[r2SCAN] orthorhombic Rh1 Te2 (Pnnm, #58) (remark: doubtful: the average over energy may be far from the value at the Fermi level itself, and can even change the other way): density of states within about 0.2 eV of the Fermi energy = 0.733 states/eV per atom
[RPBE] BaSrHf2O6 (P4/mmm) (remark: doubtful): harmonic mean of the directional hole effective masses = 1.271 m_0
[PBE] cubic ordered Hf0.5Zr0.5Mo2 (F-43m, #216): average volume per atom = 18.2 A^3/atom
[PBE] monoclinic ordered Sn0.5Si0.5O2 (C2, #5), biaxial ε∥ = -3%, (001) plane: cell parameter a = 5.160 Å, b-axis lattice constant = 9.146 Å, c = 9.118 Å, density = 3.255 g cm⁻³, average distance from each atom to its closest neighbor = 1.708 Å, minimum distance from Si to its nearest neighbors = 1.621 Å
[PBE] InGaSb2 (P3m1), +2% uniaxial strain along [1-100], other dimensions held: average distance from each atom to its closest neighbor = 2.758 Å, minimum distance from In to its nearest neighbors = 2.837 Å, maximum distance from In to its first-shell neighbors = 2.885 Å
[PBE] tetragonal Ag1 Br1 Cl3 Li3 (I4mm, #107), +2% [110] uniaxial strain, lateral dimensions fixed (remark: without LO-TO splitting): highest Γ-point phonon frequency = 283 cm-1
[PBEsol] L10 FePt: lowest ω_opt(Γ) (< 0 if imaginary) = 167.1 cm-1
[PBEsol] vacancy-ordered double perovskite Cs2SnI6, biaxial ε∥ = +0.75%, (001) plane: average volume per atom = 43.0 A^3/atom [experimental value: unstrained Cs2SnI6 (Fm-3m): volume = 43.67 Å³/atom (293 K, diffraction)]
[WC] tetragonal Cd2 Hg1 Se1 Te2 (I-4m2, #119): average volume per atom = 31.7 A^3/atom
[PBEsol] Sc2AlN3 (P-3m1): ε(0) = 37.3
[MACE-MPA-0 (machine-learned potential)] trigonal Ba2 O1 Se1 (P3m1, #156): average volume per atom = 36.6 A^3/atom
[PBEsol] FeCo6Pt (P4/mmm): average volume per atom = 11.3 A^3/atom
[MACE-MPA-0 (machine-learned potential)] monoclinic Ge1 O6 Si1 Ti1 (P2, #3) (remark: without LO-TO splitting): highest Γ-point phonon frequency = 1011 cm-1
[rev-vdW-DF2] trigonal ordered ReSe0.25Te1.75 (P3m1, #156), at the lattice parameters of W4SeTe7: average distance from each atom to its closest neighbor = 2.677 Å, average of the 6 shortest interatomic distances from the Re site = 2.686 Å
[r2SCAN] rhombohedral BaTiO3 (R3m): calculated direct gap Eg,dir = 3.168 eV [experimental value: BaTiO3 (P4mm): smallest direct gap = 3.05 eV (298 K, optical absorption)]
[PBE+D3] monoclinic Au1 Li1 Te4 (P2/c, #13) (remark: doubtful: it includes the strain energy of another functional's geometry): formation energy from the elements = -0.23 eV per atom